Compound; Symmetry; System; Functional; Remark; Result; expt.
Mg4RhNiAuAg; P3m1; m/n superlattice, m = 3, n = 3; PET-OMat-S (machine-learned potential); -; "shear modulus (Hill average) 23.15 GPa; Young's modulus (Hill average) 63.65 GPa; Poisson's ratio (Hill average) 0.375; longitudinal speed of sound in a polycrystal 4.021 km/s; transverse speed of sound in a polycrystal 1.799 km/s; elastic Debye temperature 238.0 K"; -
orthorhombic SiS2; -; -; PET-OMAD-S+D3(BJ) (machine-learned potential); doubtful: it relaxed to a cell whose proportions differ from the given one's by over 8%; "shear modulus (Hill average) 8.13 GPa; Young's modulus (Hill average) 21.51 GPa; Poisson's ratio (Hill average) 0.323"; -
clausthalite (PbSe); -; -; DFT-LDA; -; "shear modulus (Hill average) 32.15 GPa; Young's modulus (Hill average) 81.54 GPa; elastic constant C11 152.2 GPa; elastic constant C12 11.82 GPa; elastic constant C44 17.90 GPa; Poisson's ratio (Hill average) 0.268"; shear modulus = 25.9 GPa (clausthalite), Young's modulus = 64.3 GPa (polycrystal, resonant ultrasound spectroscopy), C11 = 124 GPa (300 K), C12 = 19 GPa (cubic), C44 = 15.91 GPa (298 K), Poisson's ratio = 0.291 (isotropic average of measured elastic constants)
Fe3CoIn4; P4/mmm; -; SevenNet-l3i5 (machine-learned potential); -; "shear modulus (Hill average) 27.72 GPa; Young's modulus (Hill average) 78.15 GPa; elastic constant C11 156.4 GPa; elastic constant C12 143.7 GPa; elastic constant C13 139.2 GPa; elastic constant C33 147.4 GPa"; -
YLuBiO2; Cmmm; m/n superlattice, m = 1, n = 1; MACE-MPA-0 (machine-learned potential); -; "shear modulus (Hill average) 23.94 GPa; Young's modulus (Hill average) 63.92 GPa; Poisson's ratio (Hill average) 0.335; longitudinal speed of sound in a polycrystal 3.381 km/s; transverse speed of sound in a polycrystal 1.683 km/s; elastic Debye temperature 207.7 K"; -
FeCoPt6; Fm-3m; 1 + 1 superlattice; EAM (force field); -; "shear modulus (Hill average) 79.21 GPa; Young's modulus (Hill average) 217.1 GPa; Poisson's ratio (Hill average) 0.370; longitudinal speed of sound in a polycrystal 4.478 km/s; transverse speed of sound in a polycrystal 2.033 km/s; elastic Debye temperature 283.7 K"; -
CuAu-ordered CuInS2; -; -; DFT-LDA; -; "shear modulus (Hill average) 28.04 GPa; Young's modulus (Hill average) 75.58 GPa; elastic constant C11 132.3 GPa; elastic constant C12 45.78 GPa; elastic constant C13 70.31 GPa; elastic constant C33 106.2 GPa"; -
MoPdCoNiGe2; P4mm; m/n superlattice, m = 1, n = 1; PET-OMat-S (machine-learned potential); -; "shear modulus (Hill average) 56.23 GPa; Young's modulus (Hill average) 152.4 GPa; elastic constant C11 214.8 GPa; elastic constant C12 148.5 GPa; elastic constant C13 145.8 GPa; elastic constant C33 281.5 GPa"; -
Mn2FeGe; F-43m; -; MACE-MPA-0 (machine-learned potential); -; "shear modulus (Hill average) 70.44 GPa; Young's modulus (Hill average) 180.5 GPa; elastic constant C11 178.6 GPa; elastic constant C12 117.3 GPa; elastic constant C44 121.7 GPa; highest zone-centre vibration of the computed cell 224.6 cm⁻¹"; -
Y4AgAuMg2; P4/mmm; m/n superlattice, m = 1, n = 1; PET-OMat-S (machine-learned potential); -; "shear modulus (Hill average) 23.03 GPa; Young's modulus (Hill average) 60.52 GPa; Poisson's ratio (Hill average) 0.314; longitudinal speed of sound in a polycrystal 3.817 km/s; transverse speed of sound in a polycrystal 1.988 km/s; elastic Debye temperature 225.7 K"; -
Ni2Pd2Si; Cmmm; m/n superlattice, m = 1, n = 1; PET-OMat-S (machine-learned potential); -; "shear modulus (Hill average) 48.27 GPa; Young's modulus (Hill average) 131.6 GPa; highest zone-centre vibration of the computed cell 368.8 cm⁻¹; Poisson's ratio (Hill average) 0.363; longitudinal speed of sound in a polycrystal 5.080 km/s; transverse speed of sound in a polycrystal 2.353 km/s"; -
Ti2Ru3BiSb; R3m; m/n superlattice, m = 1, n = 1; MACE-MPA-0 (machine-learned potential); -; "shear modulus (Hill average) 75.20 GPa; Young's modulus (Hill average) 200.1 GPa; elastic constant C11 312.6 GPa; elastic constant C12 147.3 GPa; elastic constant C13 140.4 GPa; elastic constant C33 288.3 GPa"; -
tiemannite (HgSe); -; -; CHGNet 0.3.0 (machine-learned potential); -; "shear modulus (Hill average) 2.14 GPa; Young's modulus (Hill average) 6.31 GPa; elastic constant C11 45.95 GPa; elastic constant C12 44.30 GPa; elastic constant C44 3.96 GPa; Poisson's ratio (Hill average) 0.476"; shear modulus = 14.8 GPa (isotropic average of measured elastic constants), C11 = 69 GPa (0 K, 10 MHz ultrasonic pulse-echo), C12 = 51.9 GPa, C44 = 22 GPa (cubic), Poisson's ratio = 0.361 (isotropic average of measured elastic constants)
Pd2AgSn; Fm-3m; -; PET-MAD-S 1.6 (machine-learned potential); -; "shear modulus (Hill average) 23.14 GPa; Young's modulus (Hill average) 65.44 GPa; elastic constant C11 132.8 GPa; elastic constant C12 124.6 GPa; elastic constant C44 59.02 GPa; highest zone-centre vibration of the computed cell 163.1 cm⁻¹"; -
CoRuCuAl2; Pmn21; m/n superlattice, m = 2, n = 2; PET-OMat-S (machine-learned potential); -; "shear modulus (Hill average) 79.27 GPa; Young's modulus (Hill average) 205.2 GPa; Poisson's ratio (Hill average) 0.294; longitudinal speed of sound in a polycrystal 6.103 km/s; transverse speed of sound in a polycrystal 3.297 km/s; elastic Debye temperature 470.3 K"; -
Ca2Pb2AsP; P4mm; -; PET-OMAD-S (machine-learned potential); -; "shear modulus (Hill average) 19.52 GPa; Young's modulus (Hill average) 50.35 GPa; elastic constant C11 68.82 GPa; elastic constant C12 42.18 GPa; elastic constant C13 22.78 GPa; elastic constant C33 54.89 GPa"; -
CaLaCuSe3; P21/m; -; PET-OMat-S (machine-learned potential); -; "shear modulus (Hill average) 18.52 GPa; Young's modulus (Hill average) 48.87 GPa; highest zone-centre vibration of the computed cell 189.7 cm⁻¹; Poisson's ratio (Hill average) 0.319; longitudinal speed of sound in a polycrystal 3.718 km/s; transverse speed of sound in a polycrystal 1.915 km/s"; -
CoNi3S4; P-43m; -; GGA-PBEsol; -; "shear modulus (Hill average) 27.54 GPa; Young's modulus (Hill average) 71.79 GPa; elastic constant C11 116.3 GPa; elastic constant C12 33.09 GPa; elastic constant C44 20.77 GPa; highest zone-centre vibration of the computed cell 364.9 cm⁻¹"; -
InSnCu2; P-6m2; m/n superlattice, m = 1, n = 1; PET-OMAD-S (machine-learned potential); -; "shear modulus (Hill average) 26.39 GPa; Young's modulus (Hill average) 71.70 GPa; highest zone-centre vibration of the computed cell 238.1 cm⁻¹; Poisson's ratio (Hill average) 0.358; longitudinal speed of sound in a polycrystal 3.811 km/s; transverse speed of sound in a polycrystal 1.790 km/s"; -
LaSmMn2Ga2; P4mm; m/n superlattice, m = 1, n = 1; SevenNet-l3i5 (machine-learned potential); -; "shear modulus (Hill average) 14.52 GPa; Young's modulus (Hill average) 39.26 GPa; highest zone-centre vibration of the computed cell 203.3 cm⁻¹; Poisson's ratio (Hill average) 0.352; longitudinal speed of sound in a polycrystal 3.062 km/s; transverse speed of sound in a polycrystal 1.463 km/s"; -
LaYMnRh2; Pmmn; m/n superlattice, m = 2, n = 2; PET-OMat-S (machine-learned potential); -; "shear modulus (Hill average) 22.31 GPa; Young's modulus (Hill average) 61.20 GPa; Poisson's ratio (Hill average) 0.372; longitudinal speed of sound in a polycrystal 3.784 km/s; transverse speed of sound in a polycrystal 1.709 km/s; elastic Debye temperature 207.2 K"; -
Mg3Cd3S2Te4; Cm; -; PET-OMat-S (machine-learned potential); -; "shear modulus (Hill average) 15.03 GPa; Young's modulus (Hill average) 40.04 GPa; Poisson's ratio (Hill average) 0.332; longitudinal speed of sound in a polycrystal 3.701 km/s; transverse speed of sound in a polycrystal 1.856 km/s; elastic Debye temperature 196.8 K"; -
Fe3AlSi2; P4/mmm; -; PET-OMat-S (machine-learned potential); -; "shear modulus (Hill average) 123.8 GPa; Young's modulus (Hill average) 310.6 GPa; elastic constant C11 380.0 GPa; elastic constant C12 130.9 GPa; elastic constant C13 127.0 GPa; elastic constant C33 368.9 GPa"; -
ordered YSi1.5Ge1.5; C2/m; m/n superlattice, m = 2, n = 2; MACE-MPA-0 (machine-learned potential); -; "shear modulus (Hill average) 43.53 GPa; Young's modulus (Hill average) 107.4 GPa; Poisson's ratio (Hill average) 0.234; longitudinal speed of sound in a polycrystal 5.027 km/s; transverse speed of sound in a polycrystal 2.962 km/s; elastic Debye temperature 359.6 K"; -